{"compound": "Al₂ZnO₄ spinel", "space_group": "Fd-3m", "method": "DFT-PBEsol", "remark": "without LO-TO splitting", "ω_max(Γ) [cm⁻¹]": 755, "expt.": "highest zone-centre phonon = 758 cm⁻¹ (single crystal, Raman)"}
{"compound": "Ba2TiPbO6", "space_group": "Amm2", "method": "TPSS", "remark": "doubtful: it includes the strain energy of another functional's geometry", "E_f [eV per atom]": -2.4}
{"compound": "hexagonal La2O3", "space_group": "P-3m1", "system": "+1.5% biaxial strain in the (0001) plane", "method": "PBE+D3(BJ)", "calculated minimum vertical band gap [eV]": 3.945, "expt.": "La2O3 (C-form, Ia-3): optical gap = 5.6 eV (film, onset of strong absorption, UV absorption edge)"}
{"compound": "Ni₂BaAs₂", "space_group": "C2/m", "method": "DFT (LDA)", "near-Fermi-level density of states (DOS, window half-width ≈ 0.2 eV) [states/eV per atom]": 0.691}
{"compound": "δ2-MoN", "method": "vdW-DF-cx", "near-Fermi-level density of states (DOS, window half-width ≈ 0.2 eV) [states/eV per atom]": 0.467, "average electron speed at the Fermi level [10⁵ m/s]": 6.958}
{"compound": "ordered GeS₁.₇₅Se₀.₂₅", "space_group": "R3m", "method": "PET-OMAD-S (machine-learned potential)", "bulk modulus K [GPa]": 56}
{"compound": "ordered CdTe₀.₅Se₀.₅", "space_group": "Cm", "system": "uniaxial [010] strain of +3%, laterally clamped", "method": "DFT-r2SCAN", "average nearest-neighbor distance ⟨d_NN⟩ [angstrom]": 2.735, "d_min(Cd–first shell) [angstrom]": 2.679, "longest Cd bond length in the first coordination shell [angstrom]": 2.857}
{"compound": "NiCo₂Fe₃", "space_group": "Cmmm", "system": "uniaxial [100] strain of +3%, laterally clamped", "method": "PET-OMat-S (machine-learned potential)", "E_strained − E_unstrained [meV/atom]": 8.376, "uniaxial stress (+ tensile, − compressive) [GPa]": 7.651}
{"compound": "BaNiCu9P4", "space_group": "C2/m", "method": "DFT-PBE", "highest spin moment of any atom [Bohr magnetons]": 0.000}
{"compound": "NbN", "space_group": "Fm-3m", "method": "revTPSS", "V/N [Å^3/atom]": 11, "expt.": "volume = 10.47 Å³/atom (diffraction)"}
{"compound": "BaFe2P2I2", "space_group": "Immm", "system": "spins ferromagnetic", "method": "DFT-PBEsol", "E_f [eV per atom]": -0.5}
{"compound": "Bi₈Pd₄Gd₃", "space_group": "Pbam", "method": "PBE+U", "lattice constant a [angstrom]": 11.05, "b [angstrom]": 17.06, "cell length c [angstrom]": 4.222}